compound  symmetry  experiment  functional  result
Np4As3P  Im-3m  -  PBEsol  volume per atom 19.9 Å³ per atom
LaIr2Ge2  P4/nmm  band gap 0 eV (a metal, no gap)  r²SCAN  theoretical band gap 0.00 eV
La3YPo4  Pm-3m  -  HISS  theoretical band gap 0.00 eV
Sc5Co4Cu  P4/mmm  -  HISS  mean density of states in a window of roughly ±0.2 eV centred on E_F 0.241 states/eV per atom